Calculated properties

WO3 (P-421m) by r2SCAN meta-GGA => calculated smallest direct gap 1.534 eV [measured: WO3 (P21/c): smallest direct gap = 3.5 eV (direct optical gap, photoelectrochemical)]
Hf2SSe3 (P3m1) by rVV10 (remark: doubtful: the result may owe much to the strain of another method's geometry) => calculated smallest direct gap 1.236 eV [measured: Hf2SSe3 (alloy, P-3m1): band gap = 1.35 eV (300 K, optical absorption edge)]
Cd4Zn2S3Se3 (P3m1, No. 156), +1.5% biaxial strain parallel to (0001), zero out-of-plane strain by DFT-LDA => calculated smallest direct gap 0.309 eV
α-PbO2-type titanium dioxide, +1% uniaxial deformation along [001], cell otherwise fixed by PBEsol0 => calculated smallest direct gap 4.926 eV [measured: unstrained TiO2 (anatase, I41/amd): smallest direct gap = 3.5 eV]
Ta2NbVO10 (Pm, No. 6) by DFT (PBE) => calculated smallest direct gap 1.515 eV
CsRb3H4 (Pm-3m, No. 221), uniaxially strained by -0.75% along [110] by HSE06@PBE => calculated smallest direct gap 3.356 eV
rubidium niobate (RbNbO3) (Amm2, No. 38), at the lattice parameters of KNbO3 by GW (G0W0 from PBEsol) => calculated smallest direct gap 4.187 eV
HgZnS2 (P63mc, No. 186) by HSE06@PBE => calculated smallest direct gap 1.442 eV
Ba2Ta2O7 (Imma) by r2SCAN meta-GGA => calculated smallest direct gap 3.650 eV
BaCaHfTiO6 (F-43m) by HSE06 hybrid DFT => calculated smallest direct gap 3.987 eV
ilmenite-type calcium stannate, pressurized to 12 GPa by HSE06@PBE => calculated smallest direct gap 5.458 eV
calcite-type gallium borate (R-3c, No. 167), under biaxial strain of +3% in the (0001) plane by PBE0@PBE => calculated smallest direct gap 5.694 eV
In4TeSeS2 (P3m1, No. 156), under biaxial strain of +1% in the (0001) plane by HSE06 hybrid DFT => calculated smallest direct gap 0.847 eV
Ca4PdO6 (R-3c, No. 167), under biaxial strain of -2.4% in the (0001) plane by HSE06@PBE => calculated smallest direct gap 3.566 eV
Mg5ZnO6 (P4/mmm, No. 123) by HSEsol => calculated smallest direct gap 5.403 eV
PbSi7C8 (P3m1, No. 156) by GFN1-xTB (tight binding) => calculated smallest direct gap 2.298 eV
rhombohedral sodium niobate (R3c, No. 161), uniaxially strained by +1.5% along [0001] by vdW-DF2 => calculated smallest direct gap 2.783 eV [measured: unstrained NaNbO3 (Pbcm): smallest direct gap = 4.45 eV (295 K, spectroscopic ellipsometry)]
YAl2GaO6 (R3, No. 146) by GW (G0W0 from PBE) => calculated smallest direct gap 6.289 eV
germanium selenide (GeSe), free-standing 2D crystal, biaxial in-plane strain ε = +1% by PW91 => calculated smallest direct gap 1.351 eV
Ga4TeSe2S (Cm, No. 8) by HSE06@PBE => calculated smallest direct gap 1.288 eV
Cd3HgTe4 (Cm, No. 8) by HSE06@PBE => calculated smallest direct gap 1.014 eV [measured: Cd0.75Hg0.25Te (alloy, F-43m): optical gap = 1.03 eV (film, electrodeposited, annealed at 300 C, optical absorption)]
ScPb2BiO6 (Amm2, No. 38), at the lattice parameters of ScPb2NbO6 by HSE06 hybrid DFT => calculated smallest direct gap 0.917 eV
4H-silicon carbide by HSE06 hybrid DFT => calculated smallest direct gap 4.422 eV [measured: SiC (3C, F-43m): smallest direct gap = 6.0 eV (298 K)]
PZT 50/50 (Pb2ZrTiO6) (R3m, No. 160) by PBE0 => calculated smallest direct gap 4.994 eV
GeSi2O6 (C2/c, No. 15), at the lattice parameters of SnSi2O6 by DFT (PBEsol) => calculated smallest direct gap 2.884 eV
SiGe7 (P3m1, No. 156) by PBE0 => calculated smallest direct gap 1.430 eV
GeZrO4 (Cmmm, No. 65), uniaxially strained by +1% along [010] by GW (G0W0 from LDA) => calculated smallest direct gap 3.123 eV
In2GaAl2P5 (Cm, No. 8), under biaxial strain of -1% in the (010) plane by PBE+D3(BJ) => calculated smallest direct gap 1.618 eV
In4Al3P3As4 (R3m, No. 160), under biaxial strain of +1% in the (0001) plane by DFT (PBEsol) => calculated smallest direct gap 0.421 eV
ZnGeCl6, free-standing 2D crystal by HSE06@PBE => calculated smallest direct gap 4.054 eV
GeSiC2 (P3m1, No. 156), under biaxial strain of +2.4% in the (11-20) plane by GFN1-xTB (tight binding) => calculated smallest direct gap 3.188 eV
WMoS2Se2 (P-6m2), +2% uniaxial strain along [1-100] by r²SCAN+rVV10 => calculated smallest direct gap 1.063 eV [measured: WMoS2Se2 (alloy, P63/mmc): optical gap = 1.74 eV (nanostructure, UV-Vis absorbance)]